Relaxed structures from a DFT study of Na on Sc's site in Sc2O3 (Ia-3)

They can include metastable forms and reference structures, such as a clean host or a free molecule. Learned potentials proposed many of the starting structures, and made any amorphous part.

A periodic cell (NaO48Sc31, charge -2), relaxed in r2SCAN:
80
Lattice="0 0 -9.8336 0 9.8336 0 9.8336 0 0" pbc="T T T"
Na 0.006 0.008 -9.826
Sc 7.386 7.032 -9.808
Sc 2.435 7.729 -9.824
O 3.506 1.284 -8.894
O 6.294 3.626 -8.902
O 1.392 6.17 -8.905
O 8.322 8.468 -8.764
O 0.94 3.508 -8.551
O 8.76 1.508 -8.47
O 5.845 6.295 -8.536
O 4.029 8.44 -8.542
O 6.168 0.929 -8.442
O 3.629 3.984 -8.439
O 8.536 5.805 -8.446
O 1.363 8.761 -8.33
Sc 4.905 2.447 -7.741
Sc 9.819 7.4 -7.734
Sc 7.729 0.013 -7.401
Sc 2.094 4.908 -7.388
Sc 7.016 4.902 -7.386
Sc 2.8 9.802 -7.392
Sc 9.804 2.446 -7.034
Sc 4.931 7.384 -7.02
O 1.286 0.939 -6.33
O 8.533 3.987 -6.299
O 3.629 5.849 -6.318
O 6.207 8.9 -6.298
O 3.982 1.395 -6.206
O 5.846 3.519 -6.206
O 0.93 6.296 -6.21
O 8.902 8.439 -6.173
O 1.395 3.631 -5.853
O 6.314 6.203 -5.85
O 3.536 8.533 -5.851
O 8.44 1.295 -5.807
Sc 4.915 -0.001 -4.92
Sc 9.832 -0.001 -4.921
Sc 2.447 2.095 -4.93
Sc 7.382 2.816 -4.904
Sc -0.001 4.917 -4.919
Sc 4.915 4.917 -4.918
Sc 2.448 7.017 -4.935
Sc 7.384 7.738 -4.91
O 6.293 1.301 -3.988
O 3.515 3.63 -3.99
O 8.435 6.201 -3.986
O 1.39 8.539 -4.034
O 0.929 1.392 -3.666
O 8.9 3.536 -3.628
O 3.984 6.315 -3.633
O 5.849 8.437 -3.634
O 3.623 0.932 -3.541
O 6.201 3.982 -3.52
O 1.298 5.846 -3.541
O 8.546 8.893 -3.51
Sc 4.897 2.449 -2.817
Sc 0.028 7.387 -2.804
Sc 2.816 4.931 -2.453
Sc 7.736 4.925 -2.451
Sc 7.03 0.029 -2.447
Sc 2.103 9.818 -2.436
Sc 0.017 2.433 -2.104
Sc 4.926 7.386 -2.098
O 8.466 1.073 -1.511
O 1.294 4.03 -1.393
O 6.202 5.849 -1.4
O 1.072 8.323 -1.37
O 3.663 8.903 -1.395
O 5.803 1.394 -1.296
O 3.985 3.538 -1.301
O 8.89 6.325 -1.289
O 1.508 1.363 -1.072
O 8.439 3.662 -0.934
O 3.536 6.208 -0.936
O 6.325 8.548 -0.944
Sc 4.915 0 -0.003
Sc 7.398 2.104 -0.014
Sc 2.447 2.8 -0.03
Sc 4.915 4.917 -0.003
Sc 9.832 4.916 -0.002

A periodic cell (NaO48Sc31), relaxed in r2SCAN with forces of up to 0.14 eV/Å left:
80
Lattice="0 0 -9.8336 0 9.8336 0 9.8336 0 0" pbc="T T T"
Sc 0.023 4.906 -9.82
Sc 7.362 7.054 -9.805
Sc 2.708 7.544 -9.765
O 1.209 8.805 -8.978
O 3.515 1.288 -8.91
O 6.304 3.624 -8.904
O 1.44 6.169 -8.844
O 8.291 8.496 -8.751
O 6.147 0.921 -8.455
O 8.689 1.571 -8.45
O 0.95 3.509 -8.541
O 5.824 6.295 -8.541
O 3.999 8.447 -8.485
O 3.646 3.988 -8.447
O 8.55 5.835 -8.431
Sc 9.764 7.365 -7.792
Sc 4.924 2.462 -7.746
Sc 7.711 0.036 -7.385
Sc 2.863 0.057 -7.39
Sc 2.121 4.896 -7.36
Sc 7.024 4.892 -7.379
Sc 9.793 2.445 -7.043
Sc 4.938 7.359 -6.986
O 1.271 0.83 -6.406
O 8.537 3.979 -6.301
O 3.63 5.862 -6.292
O 6.202 8.897 -6.293
O 3.957 1.367 -6.239
O 5.856 3.507 -6.209
O 0.937 6.335 -6.209
O 8.946 8.437 -6.187
O 1.386 3.602 -5.855
O 6.334 6.194 -5.851
O 8.481 1.273 -5.767
O 3.478 8.556 -5.847
Sc 2.445 2.096 -4.934
Sc 7.392 2.803 -4.899
Sc 0.009 4.911 -4.944
Sc 4.926 4.904 -4.926
Sc 2.444 7.034 -4.893
Sc 7.394 7.739 -4.94
Sc 0.01 9.817 -4.881
Sc 4.915 9.813 -4.912
O 6.276 1.288 -4.008
O 3.525 3.604 -4.016
O 8.459 6.22 -3.968
O 0.959 1.4 -3.688
O 5.856 8.429 -3.663
O 1.404 8.515 -3.732
O 8.905 3.559 -3.64
O 3.977 6.292 -3.65
O 3.624 0.927 -3.527
O 6.212 3.978 -3.517
O 1.279 5.839 -3.537
O 8.55 8.864 -3.504
Sc 4.912 2.452 -2.827
Sc 9.765 7.304 -2.824
Sc 7.023 0.033 -2.473
Sc 2.813 4.881 -2.492
Sc 2.178 0.075 -2.378
Sc 7.733 4.91 -2.443
Sc 4.966 7.356 -2.157
Sc 0.02 2.476 -2.138
O 8.428 1.145 -1.59
O 1.297 4.057 -1.381
O 6.23 5.855 -1.398
O 3.651 8.813 -1.389
O 5.782 1.374 -1.304
O 3.984 3.512 -1.314
O 8.925 6.361 -1.265
O 1.478 1.401 -1.071
O 3.589 6.126 -1
O 6.322 8.548 -0.967
O 8.449 3.694 -0.926
O 1.047 8.469 -0.644
Sc 4.935 0.005 -0.021
Na 9.606 0.237 -0.039
Sc 7.367 2.137 -0.041
Sc 2.446 2.814 -0.026
Sc 4.954 4.869 -0.025

A periodic cell (NaO48Sc31, charge +2, atomic moments summing to 1.7 μB), relaxed in r2SCAN with forces of up to 0.54 eV/Å left:
80
Lattice="0 0 -9.8336 0 9.8336 0 9.8336 0 0" pbc="T T T"
Na 9.575 0.269 -9.814
Sc 7.364 7.055 -9.812
Sc 2.756 7.513 -9.719
O 3.495 1.266 -8.924
O 6.292 3.621 -8.907
O 1.424 6.184 -8.854
O 1.244 8.855 -8.786
O 8.296 8.501 -8.733
O 0.942 3.493 -8.56
O 5.826 6.289 -8.555
O 3.634 3.982 -8.454
O 4.035 8.452 -8.49
O 6.149 0.926 -8.449
O 8.65 1.616 -8.447
O 8.546 5.824 -8.447
Sc 4.91 2.469 -7.739
Sc 9.749 7.327 -7.746
Sc 2.86 0.037 -7.375
Sc 7.693 0.034 -7.361
Sc 2.124 4.898 -7.362
Sc 7.021 4.891 -7.383
Sc 9.803 2.456 -7.027
Sc 4.948 7.35 -6.995
O 1.275 0.847 -6.391
O 8.54 3.978 -6.304
O 3.627 5.861 -6.305
O 6.204 8.896 -6.298
O 3.96 1.368 -6.247
O 5.852 3.504 -6.218
O 0.935 6.329 -6.207
O 8.938 8.429 -6.177
O 1.392 3.61 -5.872
O 6.332 6.193 -5.861
O 8.474 1.271 -5.786
O 3.485 8.551 -5.848
Sc 2.455 2.111 -4.957
Sc 0.009 4.901 -4.951
Sc 7.379 2.806 -4.913
Sc 4.925 4.906 -4.936
Sc 2.457 7.028 -4.897
Sc 7.375 7.73 -4.936
Sc 0.019 9.824 -4.887
Sc 4.922 9.819 -4.93
O 6.285 1.288 -4.011
O 3.531 3.608 -4.024
O 8.446 6.208 -3.989
O 0.975 1.41 -3.682
O 3.976 6.289 -3.65
O 5.85 8.429 -3.664
O 1.403 8.515 -3.741
O 3.642 0.94 -3.55
O 8.898 3.552 -3.648
O 6.213 3.985 -3.525
O 1.277 5.824 -3.537
O 8.551 8.875 -3.512
Sc 9.754 7.282 -2.882
Sc 4.923 2.468 -2.839
Sc 7.016 0.024 -2.49
Sc 2.229 0.069 -2.463
Sc 2.815 4.872 -2.508
Sc 7.721 4.92 -2.465
Sc 9.828 2.476 -2.18
Sc 4.958 7.345 -2.162
O 8.431 1.137 -1.59
O 1.292 3.984 -1.406
O 6.239 5.862 -1.403
O 3.614 8.795 -1.383
O 5.786 1.378 -1.309
O 3.979 3.501 -1.319
O 8.967 6.395 -1.267
O 1.482 1.348 -1.076
O 3.582 6.119 -0.998
O 6.322 8.553 -0.974
O 8.433 3.696 -0.944
O 1.083 8.579 -0.384
Sc 7.333 2.163 -0.065
Sc 2.472 2.81 -0.014
Sc 0.022 4.907 -0.002
Sc 4.959 4.869 -0.037
Sc 4.931 9.827 -0.028

A periodic cell (NaO48Sc31, charge +4), relaxed in r2SCAN with forces of up to 0.29 eV/Å left:
80
Lattice="0 0 -9.8336 0 9.8336 0 9.8336 0 0" pbc="T T T"
Na 9.585 0.271 -9.82
Sc 7.363 7.049 -9.82
Sc 2.748 7.508 -9.728
O 3.498 1.26 -8.933
O 6.288 3.622 -8.904
O 1.428 6.168 -8.845
O 1.242 8.836 -8.809
O 8.284 8.506 -8.726
O 0.938 3.486 -8.563
O 5.825 6.288 -8.559
O 3.632 3.977 -8.452
O 4.039 8.451 -8.501
O 6.146 0.934 -8.437
O 8.645 1.618 -8.448
O 8.545 5.835 -8.438
Sc 4.905 2.473 -7.725
Sc 9.768 7.332 -7.748
Sc 2.845 0.03 -7.378
Sc 7.681 0.047 -7.353
Sc 2.134 4.89 -7.357
Sc 7.024 4.888 -7.376
Sc 9.807 2.451 -7.026
Sc 4.945 7.356 -7
O 1.269 0.851 -6.387
O 3.954 1.364 -6.252
O 8.545 3.975 -6.303
O 3.629 5.861 -6.306
O 6.206 8.897 -6.296
O 5.858 3.502 -6.211
O 0.941 6.338 -6.202
O 8.94 8.414 -6.183
O 1.391 3.614 -5.87
O 6.333 6.192 -5.867
O 3.482 8.552 -5.854
O 8.474 1.266 -5.785
Sc 2.46 2.108 -4.961
Sc 7.372 2.797 -4.908
Sc 0.006 4.907 -4.946
Sc 4.925 4.903 -4.936
Sc 2.464 7.049 -4.892
Sc 7.373 7.721 -4.931
Sc 0.03 9.815 -4.883
Sc 4.909 9.82 -4.931
O 6.281 1.285 -4.01
O 3.527 3.612 -4.026
O 8.447 6.214 -3.979
O 0.97 1.413 -3.683
O 3.977 6.296 -3.659
O 5.854 8.428 -3.665
O 1.402 8.519 -3.741
O 8.899 3.553 -3.647
O 3.633 0.938 -3.545
O 6.21 3.983 -3.522
O 1.274 5.833 -3.528
O 8.553 8.88 -3.511
Sc 9.756 7.294 -2.858
Sc 4.914 2.465 -2.843
Sc 7.022 0.025 -2.5
Sc 2.815 4.88 -2.514
Sc 7.715 4.923 -2.466
Sc 2.23 0.058 -2.435
Sc 0.012 2.479 -2.182
Sc 4.958 7.341 -2.17
O 8.428 1.148 -1.596
O 1.294 3.997 -1.415
O 6.235 5.866 -1.404
O 3.631 8.793 -1.384
O 5.79 1.393 -1.305
O 3.977 3.49 -1.318
O 8.953 6.38 -1.263
O 1.483 1.36 -1.08
O 3.583 6.112 -1.007
O 6.343 8.56 -0.976
O 8.433 3.692 -0.944
O 1.084 8.563 -0.401
Sc 7.336 2.176 -0.065
Sc 2.464 2.799 -0.017
Sc 0.023 4.916 -0.001
Sc 4.955 4.87 -0.039
Sc 4.931 9.82 -0.031

A periodic cell (NaO48Sc31, charge -1, atomic moments summing to 0.9 μB), relaxed in r2SCAN:
80
Lattice="0 0 -9.8336 0 9.8336 0 9.8336 0 0" pbc="T T T"
Sc 7.38 7.031 -9.811
Sc 2.443 7.721 -9.822
O 3.506 1.282 -8.898
O 6.294 3.625 -8.903
O 1.397 6.169 -8.904
O 8.32 8.469 -8.759
O 0.937 3.508 -8.553
O 8.756 1.51 -8.472
O 5.847 6.295 -8.539
O 4.024 8.44 -8.544
O 6.168 0.931 -8.437
O 3.629 3.982 -8.44
O 8.538 5.81 -8.444
O 1.363 8.756 -8.326
Sc 4.901 2.452 -7.735
Sc 9.82 7.39 -7.725
Sc 7.72 0.014 -7.392
Sc 2.102 4.904 -7.383
Sc 7.015 4.901 -7.381
Sc 2.802 9.806 -7.386
Sc 9.807 2.45 -7.033
Sc 4.933 7.38 -7.021
O 1.282 0.937 -6.329
O 8.534 3.984 -6.299
O 3.63 5.851 -6.317
O 6.208 8.9 -6.297
O 3.981 1.394 -6.207
O 5.848 3.518 -6.205
O 0.931 6.295 -6.21
O 8.901 8.434 -6.172
O 1.394 3.63 -5.854
O 6.314 6.203 -5.851
O 3.536 8.534 -5.852
O 8.439 1.294 -5.813
Sc 4.915 0 -4.919
Sc 9.832 0 -4.92
Sc 2.452 2.101 -4.935
Sc 7.377 2.816 -4.902
Sc 4.915 4.916 -4.918
Sc 9.832 4.916 -4.92
Sc 2.454 7.017 -4.935
Sc 7.38 7.732 -4.905
O 6.294 1.298 -3.986
O 3.516 3.63 -3.987
O 8.437 6.203 -3.983
O 1.391 8.54 -4.026
O 0.93 1.399 -3.667
O 8.901 3.538 -3.628
O 3.983 6.315 -3.634
O 5.851 8.439 -3.632
O 3.623 0.933 -3.541
O 6.201 3.982 -3.52
O 1.296 5.848 -3.54
O 8.55 8.895 -3.51
Sc 4.898 2.454 -2.819
Sc 0.025 7.381 -2.805
Sc 7.03 0.027 -2.454
Sc 2.816 4.934 -2.456
Sc 7.729 4.928 -2.456
Sc 2.111 9.819 -2.446
Sc 0.012 2.443 -2.114
Sc 4.929 7.38 -2.104
O 8.468 1.078 -1.514
O 1.292 4.023 -1.396
O 6.202 5.851 -1.398
O 1.075 8.322 -1.367
O 3.663 8.903 -1.401
O 5.808 1.393 -1.296
O 3.983 3.536 -1.301
O 8.893 6.324 -1.286
O 1.511 1.365 -1.079
O 8.433 3.664 -0.934
O 3.538 6.208 -0.935
O 6.325 8.551 -0.942
Na 0.001 0.002 -0.001
Sc 4.916 0 -0.002
Sc 7.388 2.111 -0.016
Sc 2.451 2.804 -0.027
Sc 0 4.916 -0.003
Sc 4.915 4.916 -0.003

A periodic cell (NaO48Sc31, charge +1, atomic moments summing to 0.9 μB), relaxed in r2SCAN with forces of up to 0.42 eV/Å left:
80
Lattice="0 0 -9.8336 0 9.8336 0 9.8336 0 0" pbc="T T T"
Na 9.579 0.267 -9.818
Sc 0.016 4.905 -9.831
Sc 7.366 7.066 -9.812
Sc 2.752 7.518 -9.721
O 3.486 1.271 -8.922
O 6.295 3.624 -8.909
O 1.424 6.193 -8.854
O 1.247 8.863 -8.784
O 8.306 8.497 -8.747
O 0.95 3.512 -8.557
O 5.827 6.295 -8.551
O 6.133 0.921 -8.461
O 3.643 3.987 -8.456
O 4.029 8.451 -8.487
O 8.659 1.598 -8.442
O 8.546 5.825 -8.447
Sc 9.739 7.343 -7.753
Sc 4.921 2.464 -7.747
Sc 2.859 0.041 -7.373
Sc 7.703 0.038 -7.383
Sc 2.119 4.896 -7.367
Sc 7.021 4.886 -7.389
Sc 9.791 2.448 -7.045
Sc 4.95 7.354 -6.99
O 1.276 0.843 -6.391
O 8.537 3.979 -6.308
O 3.628 5.86 -6.303
O 6.206 8.896 -6.299
O 3.962 1.37 -6.247
O 5.851 3.504 -6.217
O 0.935 6.324 -6.207
O 8.941 8.436 -6.178
O 1.392 3.605 -5.872
O 6.333 6.191 -5.862
O 8.482 1.273 -5.774
O 3.484 8.551 -5.845
Sc 2.452 2.106 -4.957
Sc 0.008 4.893 -4.957
Sc 7.384 2.799 -4.917
Sc 4.927 4.904 -4.935
Sc 2.458 7.024 -4.9
Sc 7.378 7.739 -4.941
Sc 0.005 9.823 -4.888
Sc 4.931 9.818 -4.929
O 6.284 1.287 -4.012
O 3.531 3.605 -4.022
O 8.446 6.203 -3.995
O 0.973 1.409 -3.678
O 5.846 8.43 -3.664
O 1.402 8.509 -3.737
O 8.898 3.547 -3.648
O 3.976 6.286 -3.649
O 3.638 0.935 -3.547
O 6.217 3.982 -3.523
O 1.277 5.821 -3.543
O 8.546 8.862 -3.515
Sc 9.746 7.282 -2.886
Sc 4.927 2.46 -2.837
Sc 7.022 0.028 -2.479
Sc 2.22 0.071 -2.459
Sc 2.818 4.872 -2.503
Sc 7.727 4.917 -2.458
Sc 9.809 2.469 -2.161
Sc 4.962 7.351 -2.16
O 8.427 1.134 -1.578
O 1.294 3.994 -1.405
O 6.24 5.863 -1.406
O 3.607 8.793 -1.386
O 5.776 1.373 -1.311
O 3.981 3.506 -1.319
O 8.97 6.401 -1.268
O 1.485 1.359 -1.077
O 3.584 6.121 -0.995
O 6.309 8.55 -0.971
O 8.438 3.707 -0.94
O 1.086 8.577 -0.382
Sc 4.933 0.001 -0.029
Sc 7.349 2.146 -0.049
Sc 2.465 2.822 -0.009
Sc 4.967 4.869 -0.034

A periodic cell (NaO48Sc31, charge +3, atomic moments summing to 2.6 μB), relaxed in r2SCAN with forces of up to 0.20 eV/Å left:
80
Lattice="0 0 -9.8336 0 9.8336 0 9.8336 0 0" pbc="T T T"
Na 9.532 0.29 -9.8
Sc 7.36 7.04 -9.815
Sc 2.762 7.516 -9.724
O 3.55 1.265 -8.927
O 6.279 3.635 -8.917
O 1.431 6.181 -8.851
O 1.238 8.854 -8.816
O 8.293 8.504 -8.714
O 0.911 3.452 -8.561
O 5.824 6.287 -8.554
O 8.572 1.677 -8.457
O 3.619 3.97 -8.458
O 4.041 8.456 -8.494
O 6.226 0.955 -8.435
O 8.549 5.828 -8.449
Sc 4.912 2.493 -7.727
Sc 9.766 7.302 -7.733
Sc 2.877 0.047 -7.374
Sc 2.125 4.889 -7.356
Sc 7.023 4.891 -7.378
Sc 7.683 9.825 -7.3
Sc 9.812 2.474 -6.985
Sc 4.939 7.338 -6.994
O 1.27 0.844 -6.406
O 8.54 3.984 -6.295
O 3.62 5.854 -6.307
O 6.2 8.882 -6.293
O 3.972 1.371 -6.247
O 5.856 3.511 -6.217
O 0.939 6.33 -6.205
O 8.929 8.405 -6.174
O 1.386 3.607 -5.87
O 6.332 6.19 -5.861
O 3.48 8.551 -5.857
O 8.48 1.264 -5.799
Sc 2.471 2.111 -4.96
Sc 7.378 2.802 -4.914
Sc 0.005 4.907 -4.941
Sc 4.923 4.905 -4.934
Sc 2.462 7.029 -4.89
Sc 7.36 7.71 -4.923
Sc 0.036 9.823 -4.888
Sc 4.915 9.817 -4.928
O 6.282 1.284 -4.019
O 3.529 3.61 -4.026
O 8.448 6.213 -3.978
O 0.986 1.407 -3.691
O 5.852 8.424 -3.658
O 1.409 8.518 -3.738
O 3.647 0.939 -3.555
O 8.9 3.553 -3.649
O 3.979 6.287 -3.649
O 6.215 3.981 -3.53
O 1.277 5.828 -3.535
O 8.562 8.884 -3.51
Sc 4.916 2.471 -2.855
Sc 9.765 7.286 -2.872
Sc 7.003 0.011 -2.511
Sc 2.232 0.077 -2.47
Sc 2.813 4.871 -2.508
Sc 7.716 4.926 -2.481
Sc 0.026 2.488 -2.194
Sc 4.957 7.336 -2.163
O 8.429 1.154 -1.615
O 1.299 3.971 -1.397
O 6.239 5.862 -1.401
O 3.621 8.807 -1.369
O 5.794 1.376 -1.321
O 3.979 3.491 -1.316
O 8.976 6.395 -1.257
O 1.458 1.304 -1.05
O 8.435 3.696 -0.964
O 3.576 6.122 -1.001
O 6.334 8.556 -0.969
O 1.069 8.605 -0.375
Sc 7.285 2.224 -0.128
Sc 2.473 2.786 -0.015
Sc 0.03 4.905 -0.005
Sc 4.944 4.877 -0.04
Sc 4.939 9.815 -0.036

A periodic cell (NaO48Sc31, charge -2), relaxed in r2SCAN with forces of up to 0.10 eV/Å left:
80
Lattice="0 0 -9.8336 0 9.8336 0 9.8336 0 0" pbc="T T T"
Sc 4.911 4.918 -9.828
Sc 2.463 7.741 -9.804
Sc 0.01 9.81 -9.821
Sc 4.89 9.82 -9.798
O 3.638 1.385 -9.046
O 6.31 3.619 -8.903
O 1.396 6.176 -8.908
O 8.393 8.536 -8.899
O 4.043 8.338 -8.624
O 8.893 1.39 -8.548
O 0.933 3.515 -8.544
O 8.546 5.837 -8.456
O 5.873 6.285 -8.544
O 1.202 8.809 -8.522
O 6.22 0.927 -8.435
O 3.619 4.007 -8.44
Sc 4.885 2.423 -7.735
Sc 0 7.383 -7.742
Sc 2.097 4.919 -7.377
Sc 7.012 4.919 -7.378
Na 2.769 9.829 -7.376
Sc 7.728 9.832 -7.377
Sc 0.001 2.45 -7.012
Sc 4.886 7.416 -7.021
O 8.546 3.998 -6.303
O 3.621 5.829 -6.313
O 6.221 8.905 -6.318
O 1.202 1.022 -6.234
O 5.875 3.552 -6.212
O 0.934 6.321 -6.209
O 8.894 8.442 -6.206
O 4.046 1.498 -6.133
O 8.392 1.297 -5.856
O 6.308 6.217 -5.851
O 1.398 3.659 -5.847
O 3.633 8.45 -5.71
Sc 4.89 0.015 -4.956
Sc 2.462 2.091 -4.955
Sc 0.008 0.026 -4.934
Sc 7.365 2.824 -4.92
Sc 0.006 4.925 -4.921
Sc 4.912 4.915 -4.927
Sc 2.481 7.027 -4.919
Sc 7.363 7.742 -4.917
O 6.318 1.305 -3.968
O 3.52 3.633 -3.979
O 8.433 6.209 -3.984
O 1.382 8.548 -3.993
O 0.927 1.39 -3.593
O 8.899 3.527 -3.624
O 3.991 6.293 -3.617
O 5.861 8.442 -3.624
O 3.618 0.941 -3.512
O 6.207 3.985 -3.522
O 1.283 5.853 -3.514
O 8.536 8.897 -3.521
Sc 4.91 2.45 -2.817
Sc 0 7.388 -2.826
Sc 2.096 0.001 -2.461
Sc 7.009 0.001 -2.461
Sc 2.817 4.915 -2.461
Sc 7.732 4.916 -2.461
Sc 9.831 2.446 -2.094
Sc 4.911 7.383 -2.105
O 8.534 0.939 -1.401
O 1.284 3.977 -1.407
O 6.206 5.844 -1.399
O 3.619 8.893 -1.41
O 5.862 1.394 -1.3
O 3.99 3.537 -1.304
O 8.897 6.306 -1.297
O 0.927 8.445 -1.327
O 6.319 8.53 -0.957
O 1.382 1.287 -0.927
O 8.431 3.625 -0.937
O 3.52 6.199 -0.944
Sc 7.362 2.092 -0.003
Sc 2.481 2.807 0.001
Sc 0.007 4.908 -0.002
Sc 7.364 7.012 -0.003

A periodic cell (NaO48Sc31), relaxed in r2SCAN:
80
Lattice="0 0 -9.8336 0 9.8336 0 9.8336 0 0" pbc="T T T"
Sc 4.942 4.916 -9.823
Sc 7.375 7.034 -9.827
Sc 4.904 9.825 -9.813
O 3.638 1.383 -9.052
O 6.301 3.626 -8.899
O 8.455 8.545 -8.898
O 1.382 6.334 -8.846
O 8.827 1.451 -8.585
O 0.928 3.565 -8.569
O 3.997 8.327 -8.634
O 3.617 4.015 -8.455
O 5.882 6.297 -8.539
O 6.207 0.924 -8.432
O 8.555 5.85 -8.428
O 0.972 9.342 -7.945
Sc 4.885 2.433 -7.731
Sc 9.771 7.349 -7.651
Na 3.005 0.001 -7.374
Sc 7.724 -0.001 -7.376
Sc 2.104 4.916 -7.377
Sc 7.01 4.917 -7.376
Sc 9.77 2.485 -7.102
Sc 4.882 7.398 -7.018
O 0.969 0.488 -6.805
O 8.555 3.982 -6.323
O 3.617 5.814 -6.299
O 6.207 8.907 -6.321
O 5.882 3.538 -6.213
O 0.928 6.266 -6.184
O 8.826 8.382 -6.167
O 3.997 1.509 -6.115
O 8.455 1.289 -5.853
O 1.382 3.499 -5.908
O 6.301 6.206 -5.852
O 3.639 8.451 -5.698
Sc 4.906 0.008 -4.939
Sc 2.569 2.167 -4.862
Sc 7.373 2.799 -4.925
Sc 0.011 4.89 -4.903
Sc 4.941 4.917 -4.929
Sc 2.492 7.019 -4.906
Sc 7.342 7.7 -4.901
Sc 9.789 9.76 -4.902
O 6.336 1.293 -3.965
O 3.537 3.642 -3.965
O 8.463 6.195 -3.971
O 1.38 8.526 -3.94
O 0.952 1.373 -3.748
O 8.898 3.514 -3.638
O 4.001 6.284 -3.617
O 5.877 8.452 -3.622
O 3.645 0.963 -3.472
O 6.221 3.98 -3.523
O 1.293 5.84 -3.508
O 8.558 8.877 -3.508
Sc 4.958 2.453 -2.785
Sc 0.015 7.361 -2.777
Sc 2.117 0.001 -2.461
Sc 7.025 0 -2.459
Sc 2.824 4.916 -2.459
Sc 7.734 4.917 -2.459
Sc 0.015 2.473 -2.142
Sc 4.957 7.38 -2.134
O 8.558 0.957 -1.41
O 1.293 3.994 -1.41
O 6.221 5.853 -1.394
O 3.644 8.871 -1.447
O 5.876 1.382 -1.296
O 4.001 3.549 -1.3
O 8.899 6.318 -1.281
O 0.954 8.46 -1.17
O 1.379 1.305 -0.981
O 3.537 6.192 -0.954
O 6.335 8.54 -0.951
O 8.463 3.637 -0.948
Sc 2.571 7.668 -0.054
Sc 9.789 0.073 -0.016
Sc 7.342 2.132 -0.017
Sc 2.49 2.812 -0.015
Sc 0.01 4.943 -0.014

A periodic cell (NaO48Sc31, charge +2), relaxed in r2SCAN with forces of up to 0.31 eV/Å left:
80
Lattice="0 0 -9.8336 0 9.8336 0 9.8336 0 0" pbc="T T T"
Sc 4.907 9.831 -9.825
O 3.623 1.372 -9.04
O 6.301 3.634 -8.894
O 8.501 8.553 -8.887
O 1.371 6.337 -8.839
O 8.823 1.455 -8.593
O 0.938 3.573 -8.58
O 3.972 8.314 -8.631
O 3.622 4.01 -8.454
O 5.869 6.319 -8.545
O 6.201 0.93 -8.433
O 8.54 5.831 -8.423
O 0.934 9.364 -7.915
Sc 4.885 2.444 -7.737
Sc 9.748 7.284 -7.628
Na 3.028 0 -7.373
Sc 2.116 4.916 -7.375
Sc 6.997 4.916 -7.376
Sc 7.714 9.832 -7.375
Sc 9.749 2.549 -7.13
Sc 4.885 7.388 -7.009
O 0.934 0.476 -6.854
O 8.539 3.994 -6.321
O 3.623 5.818 -6.299
O 6.207 8.902 -6.318
O 5.868 3.517 -6.204
O 0.938 6.261 -6.173
O 8.832 8.382 -6.159
O 3.975 1.518 -6.115
O 8.498 1.277 -5.859
O 1.372 3.496 -5.918
O 6.303 6.197 -5.856
O 3.628 8.461 -5.71
Sc 4.909 0.003 -4.929
Sc 7.381 2.798 -4.919
Sc 0.017 4.894 -4.888
Sc 4.94 4.919 -4.917
Sc 2.493 7.023 -4.9
Sc 7.344 7.687 -4.895
Sc 9.776 9.736 -4.85
Sc 2.559 2.191 -4.842
O 6.349 1.285 -3.981
O 3.542 3.65 -3.958
O 8.468 6.191 -3.966
O 1.39 8.526 -3.933
O 0.955 1.37 -3.745
O 8.901 3.509 -3.644
O 4.007 6.29 -3.621
O 5.873 8.452 -3.621
O 3.651 0.97 -3.472
O 6.228 3.97 -3.525
O 1.298 5.84 -3.499
O 8.553 8.865 -3.49
Sc 4.96 2.459 -2.778
Sc 0.018 7.354 -2.767
Sc 7.025 0 -2.459
Sc 2.829 4.916 -2.459
Sc 7.732 4.918 -2.46
Sc 2.14 9.832 -2.457
Sc 0.02 2.48 -2.15
Sc 4.96 7.375 -2.137
O 8.557 0.968 -1.431
O 1.296 3.994 -1.417
O 6.227 5.861 -1.39
O 3.656 8.866 -1.445
O 5.876 1.38 -1.296
O 4.002 3.544 -1.298
O 8.9 6.321 -1.275
O 0.959 8.464 -1.173
O 1.389 1.308 -0.983
O 8.467 3.641 -0.954
O 3.541 6.186 -0.963
O 6.356 8.544 -0.935
Sc 9.778 0.096 -0.069
Sc 2.557 7.644 -0.077
Sc 7.344 2.148 -0.027
Sc 2.491 2.813 -0.023
Sc 0.015 4.942 -0.028
Sc 4.936 4.915 0
Sc 7.381 7.03 -0.002
